Calculated properties

Calculations on ScPb2BiS6 (Fm-3m) with PET-MAD-S 1.6 (machine-learned potential) (remark: without LO-TO splitting) yield a highest zone-center phonon of 358 cm-1.
Calculations on HfZrS4 (P-3m1) with PBE+D3(BJ) (remark: without LO-TO splitting) yield a highest zone-center phonon of 346 cm-1.
With GGA-PBEsol, we obtain for rubidium cadmium bromide (P63mc) (remark: without LO-TO splitting) a highest zone-center phonon of 186 cm-1.
Calculations on tungsten(VI) oxide (Pm-3m) with GGA-PBE (remark: without LO-TO splitting) yield a highest zone-center phonon of 549 cm-1.
With PET-MAD-S 1.6 (machine-learned potential), we obtain for Ga2AlN3 (P3m1) (remark: without LO-TO splitting) a highest zone-center phonon of 762 cm-1.
With GGA-PBEsol, we obtain for table salt (constrained to the NaBr lattice) (remark: without LO-TO splitting) a highest zone-center phonon of 98 cm-1. When NaCl (Fm-3m) is measured, the highest zone-centre phonon is 164 cm⁻¹ (film, far-infrared transmission).
Calculations on CdZnTe2 (P-4m2) with GGA-PBE (remark: without LO-TO splitting) yield a highest zone-center phonon of 159 cm-1.
Calculations on antifluorite Li2Te (Fm-3m) with GGA-PBE (remark: without LO-TO splitting) yield a highest zone-center phonon of 294 cm-1.
With SevenNet-0 (machine-learned potential), we obtain for Ba2BiNbO6 (P4/mmm) (remark: without LO-TO splitting) a highest zone-center phonon of 661 cm-1.
With MACE-MPA-0 (machine-learned potential), we obtain for BaMgCd2O4 (P4/mmm) (remark: without LO-TO splitting) a highest zone-center phonon of 563 cm-1.
Calculations on 4H-ZnS (P63mc) with GGA-PBEsol (remark: without LO-TO splitting) yield a highest zone-center phonon of 338 cm-1. As measured, ZnS (F-43m) has a highest zone-centre phonon of 277 cm⁻¹ (Raman scattering at room temperature).
Calculations on ordered Ge0.375Si0.625 (Cmm2) (uniaxially strained by +0.8% along [010]) with MACE-MPA-0 (machine-learned potential) (remark: without LO-TO splitting) yield a highest zone-center phonon of 406 cm-1.
With GGA-PBE, we obtain for TlIn2P3 (I-4m2) (remark: without LO-TO splitting) a highest zone-center phonon of 301 cm-1.
With Stillinger-Weber (force field), we obtain for Cd5S2SeTe2 (I-4m2) (remark: without LO-TO splitting) a highest zone-center phonon of 363 cm-1.
With MACE-MPA-0 (machine-learned potential), we obtain for ordered Sn0.25Si0.75O2 (P3m1) (remark: without LO-TO splitting) a highest zone-center phonon of 1193 cm-1.
With GGA-PBEsol, we obtain for AgSn2AsBr2 (P-6m2) (remark: without LO-TO splitting) a highest zone-center phonon of 162 cm-1.